Calculated properties

1. graphite (C) (space group P63/mmc), +2% [1-100] uniaxial strain, lateral dimensions fixed: vdW-DF3-opt1 (remark: doubtful; without LO-TO splitting) highest zone-center phonon 1544 cm-1 [measured: unstrained C (hexagonal graphite, P63/mmc): highest zone-centre phonon 1588 cm⁻¹ (298 K, E1u mode, infrared-active, infrared reflectance)]
2. MgGeO3 (space group C2/m): r²SCAN (remark: without LO-TO splitting) highest zone-center phonon 854 cm-1 [measured: MgGeO3 (R-3): highest zone-centre phonon 722 cm⁻¹ (powder, Raman and infrared spectroscopy)]
3. Nb2GeC MAX phase, in the unit cell of Nb2AuC: PET-OMat-S (machine-learned potential) (remark: without LO-TO splitting) highest zone-center phonon 574 cm-1
4. VW2Al3 (space group P4/mmm), in the unit cell of Ta3W2V: r²SCAN (remark: without LO-TO splitting) highest zone-center phonon 367 cm-1